Computed values

LaYPd2O5 [Pm] was studied in SevenNet-0 (machine-learned potential), where its polycrystalline shear wave velocity equals 2.386 km s⁻¹ and its θ$_{D}$^el equals 334.7 K.

PtPdSi [F$\bar{4}$3m] was studied in RPA@r2SCAN, where its heat of formation equals -0.6 eV atom⁻¹.

Within hybrid DFT (HSE06), TaMo$_{6}$ [R$\bar{3}$m] is found to have a volume of 16 Å3/atom.

Zr$_{2}$BTe [P6$_{3}$/mmc] was studied in hybrid DFT (HSE06), where its volume equals 19 Å3/atom.

B2Al2PSb2As [C2] was studied in r2SCAN-L, where its volume equals 20 Å3/atom.

RhB [P6$_{3}$/mmc] was studied in DFT-PBEsol (remark: without LO-TO splitting), where its highest Γ-point phonon frequency equals 584 cm^-1.

AuGa [P6$_{3}$/mmc] (in the unit cell of AuSn) was studied in hybrid DFT (HSE06), where its density of states N(E) averaged over approximately E$_{F}$ ± 0.2 eV equals 0.501 states/eV per atom and its mean Fermi velocity ⟨v$_{F}$⟩ equals 8.187 10⁵ m/s.

Within r2SCAN+rVV10, MgSnZn$_{2}$O$_{4}$ [Pmm2] is found to have a heat of formation of -1.8 eV atom⁻¹.

Within hybrid DFT (HSE06), HfPtGe2 [P4/nmm] is found to have a calculated band gap of 0.0 eV.

Within HISS, MgCu$_{2}$GeTe$_{4}$ [I$\bar{4}$2m] (pressure: 2 GPa) is found to have a calculated direct band gap of 1.513 eV.

Within hybrid DFT (HSE06), CdLaPt2Al2 [P-3m1] is found to have a heat of formation of -1.0 eV atom⁻¹.

ordered LiGaSe$_{1.5}$Te$_{0.5}$ [C2] was studied in DFT (r2SCAN), where its cell parameter a equals 12.49 Å, its unit-cell edge length b equals 5.940 Å, its lattice parameter c equals 6.062 Å, its crystallographic density D$_{x}$ equals 4.317 g/cm^3, its mean nearest-neighbor separation equals 2.475 Å and its angle between the a and c axes of the conventional cell equals 117.6 °.

Within DFT (r2SCAN), rhombohedral BaTiO3 [R3m] (+2% biaxial strain in the (10-10) plane) is found to have a volume of 13 Å3/atom. Experiment gives unstrained BaTiO3 (R3m) a volume of 12.84 Å³/atom (diffraction).

ordered HgSe$_{0.5}$Te$_{0.5}$ [R3m] was studied in sX-LDA, where its calculated band gap equals 0.0 eV.

ordered MgAl$_{0.5}$Ga$_{1.5}$O$_{4}$ [R$\bar{3}$m] was studied in DFT-PBEsol, where its ε$_{s}$ equals 10.

Within DFT (r2SCAN), BaGeO$_{3}$ [R$\bar{3}$] is found to have a cell parameter a of 5.304 Å, a lattice parameter c of 17.42 Å, a crystallographic density D$_{x}$ of 6.054 g/cm^3, a mean nearest-neighbor separation of 2.039 Å, a smallest first-neighbour distance of barium of 2.499 Å and a largest Ba–ligand distance in the first coordination shell of 2.499 Å. Experimentally, BaGeO3 (hexagonal) has a density of 4.73 g/cm³.

ordered In$_{0.4}$Al$_{0.6}$As$_{0.6}$Sb$_{0.4}$ [Imm2] was studied in PBEsol+SOC (remark: doubtful: the gap is so narrow that the bands may be crossed or inverted), where its calculated direct band gap equals 0.132 eV.

Within rVV10, Ge$_{3}$Te$_{4}$ [R$\bar{3}$m] (in the unit cell of Sn$_{3}$Te$_{4}$) (remark: without LO-TO splitting) is found to have a highest Γ-point phonon frequency of 157 cm^-1.

ordered Mg$_{0.5}$Zn$_{0.25}$Cd$_{0.25}$S [I$\bar{4}$] was studied in DFT-PBEsol, where its heat of formation equals -1.1 eV atom⁻¹.

orthorhombic LaGaO$_{3}$ [Pnma] (biaxially strained by +1.5% in the (001) plane) was studied in r2SCAN+D4, where its volume equals 12 Å3/atom. In experiments on unstrained LaGaO3 (Pnma), the volume is 11.78 Å³/atom (diffraction).

Within LDA (VWN), TiTa$_{2}$Mo$_{3}$ [Cmm2] is found to have a density of states N(E) averaged over approximately E$_{F}$ ± 0.2 eV of 1.050 states/eV per atom.

Within PET-MAD-S 1.6 (machine-learned potential), SrAl$_{2}$C$_{2}$ [P$\bar{3}$m1] is found to have a heat of formation of -0.3 eV atom⁻¹.

ordered SrMgSe$_{0.5}$S$_{1.5}$ [Pmm2] was studied in DFT-PBEsol, where its heat of formation equals -1.7 eV atom⁻¹.

ScHf$_{2}$Ir$_{3}$ [P4/mmm] was studied in r2SCAN+SOC, where its heat of formation equals -1.0 eV atom⁻¹.

Pb2SnSeTe2 [Imm2] was studied in r2SCAN+rVV10, where its direction-averaged hole mass m$_{h}$ (harmonic mean) equals 0.074 m0.

Within DFT (r2SCAN), ordered Cs$_{0.5}$Na$_{0.5}$AgSe [P$\bar{3}$m1] is found to have a direction-averaged hole mass m$_{h}$ (harmonic mean) of 0.190 m0.

Within hybrid DFT (HSE06), ordered AgIn$_{0.5}$Ga$_{0.5}$O$_{2}$ [Pnnm] is found to have a calculated band gap of 1.8 eV.

Within MS2, Si$_{6}$CSn$_{5}$ [C2] (remark: doubtful: the gap is so narrow that the bands may be crossed or inverted) is found to have a calculated band gap of 0.1 eV.

Within DFT (r2SCAN), Zn2InSb2 [P-3m1] is found to have a density of states N(E) averaged over approximately E$_{F}$ ± 0.2 eV of 0.315 states/eV per atom, a direction-averaged Drude plasma frequency of 4.622 eV, a basal-plane Drude plasma energy ħω_p of 4.880 eV, a c-axis Drude plasma frequency of 4.058 eV, a ρ × λ (directional average) of 19.72 10⁻¹⁶ Ω m² and an ab-plane ρ × λ of 18.02 10⁻¹⁶ Ω m².

AlB2-type CaSi2 [P6/mmm] was studied in BLYP, where its density of states N(E) averaged over approximately E$_{F}$ ± 0.2 eV equals 0.560 states/eV per atom and its mean Fermi velocity ⟨v$_{F}$⟩ equals 6.537 10⁵ m/s.

Within rev-vdW-DF2, WSTe [R3m] (biaxially strained by +1% in the (0001) plane) is found to have a ΔE vs. the undeformed cell of 2.831 meV atom⁻¹ and an average in-plane normal stress (+ tensile, − compressive) of 2.024 GPa.

Within DFT (r2SCAN), Ba$_{3}$TaN$_{3}$ [Cmcm] is found to have an electron band mass of 0.43 m0.